Simulation summary

Task: estimate the SCAN+rVV10 result for MgCdV2O7 (C2).
Answer: energy of formation -2.55 eV/atom

Q: What does vdW-DF2 give for BaRaCaWO6 (F-43m)?
A: The computed smallest direct gap is 2.718 eV.

Task: estimate the SevenNet-0 (machine-learned potential) result for RbLaPbF6 (P3) (remark: without LO-TO splitting).
Answer: top optical phonon 365 cm-1

Q: What does BEEF-vdW give for ScZrZn2 (Amm2)?
A: The energy of formation is -0.24 eV/atom.

Q: What does DFT-PBEsol give for Ta2Nb2CN (P3m1) (+2% biaxial strain parallel to (0001))?
A: The density of states within about 0.2 eV of the Fermi level is 0.390 states/eV per atom, the energy relative to the unstrained cell is 16.22 meV/atom and the mean in-plane stress, positive in tension is 9.337 GPa.

Q: What does DFT-PBEsol give for Li3TaO4 (C2/m)?
A: The energy of formation is -2.53 eV/atom.

Task: estimate the SevenNet-0 (machine-learned potential) result for MoNi2Al (P63/mmc).
Answer: energy of formation -0.23 eV/atom

Q: What does PBEsol+D3 give for δ-GaSe (P63mc) (uniaxial strain ∥ [11-20]: +2%)?
A: The volume is 24.0 Å³/atom.
Measurements on unstrained GaSe (P63mc) find a volume of 24.41 Å³/atom (diffraction).

Q: What does DFT-r2SCAN give for Ti3S3Se2Te (R3) (uniaxial strain ∥ [0001]: +3.6%)?
A: The density of states within about 0.2 eV of the Fermi level is 0.281 states/eV per atom.

Q: What does DFT-PBEsol give for K2Li2ZrTe4 (C222) (remark: without LO-TO splitting)?
A: The top optical phonon is 380 cm-1.

Task: estimate the DFT-PBEsol result for SrZn2SnGe (I4mm).
Answer: volume 22.0 Å³/atom

Q: What does DFT-r2SCAN give for BaPt4Cd (F-43m) (in the unit cell of BaPt4In)?
A: The density of states within about 0.2 eV of the Fermi level is 0.707 states/eV per atom.